DFT results

[HSE06] Au₂Co₂TeO₆ (space group C2/m), +4.5% biaxial strain in the (010) plane, other dimensions held: calculated E_gap = 1.04 eV
[HSE06] GeSb₄S₇ (space group P3̄m1), +0.75% biaxial strain in the (0001) plane: calculated E_gap = 0.78 eV
[r²SCAN] Cs₂La₂TeSe₃ (space group P3m1): V/N = 38.1 Å³/atom
[HSEsol] MoIrCo5Al (space group Amm2), -1.5% biaxial strain in the (100) plane, other dimensions held (remark: doubtful: the average over energy may be far from the value at the Fermi level itself, and can even change the other way): DOS within ~0.2 eV of EF = 0.499 states/eV per atom
[GW (G₀W₀@r²SCAN)] SrBi2O6 (space group P-31m), +1% uniaxial strain along [11-20]: threshold energy for strong absorption (10 per micrometer) = 3.672 eV, 589 nm reflectivity = 11.90 %, n(589 nm) = 2.053, extinction coefficient at 589 nm = 0.000, n(193 nm) = 2.077, extinction coefficient at 193 nm = 0.552
[MACE-MPA-0 (machine-learned potential)] MnCo₂Ni₉ (space group P4/mmm), at 4 GPa: V/N = 10.9 Å³/atom
[SevenNet-0 (machine-learned potential)] Ca₂Sr₂SiGe (space group P4̄m2), at 1.5 GPa: V/N = 32.4 Å³/atom
[r²SCAN+D3(BJ)] orthorhombic mercuric oxide: median photon energy of the optical transitions = 5.706 eV
[r²SCAN] zinc oxide (space group P3m1), +3.6% biaxial strain in the (0001) plane, other dimensions held: threshold energy for strong absorption (10 per micrometer) = 2.856 eV, 589 nm reflectivity = 12.85 %, n(589 nm) = 2.052, extinction coefficient at 589 nm = 0.322, n(193 nm) = 2.009, extinction coefficient at 193 nm = 0.517 [lab value: unstrained ZnO (zincite, P63mc): refractive index = 2]
[HSE03] Ti₂Mo₃ (space group R3̄m): V/N = 15.6 Å³/atom
[r²SCAN+D3(BJ)] C2H5Cl (space group P21/c), at 1 GPa: unit-cell parameter a = 5.104 angstrom, b = 9.365 angstrom, length of lattice vector c = 7.416 angstrom, density ρ = 1.440 g/cc, average distance from each atom to its closest neighbor = 1.178 angstrom, shortest H–neighbor distance in the first coordination shell = 1.085 angstrom [lab value: C2H5Cl (P21/c): a = 5.282, b = 9.815 Å (single crystal, 100 K, single-crystal X-ray diffraction, on the paper's own axes)]
[r²SCAN+rVV10] Nb₃Co₂Mo₂ (space group R3̄m): net magnetization = 0.56 μB per atom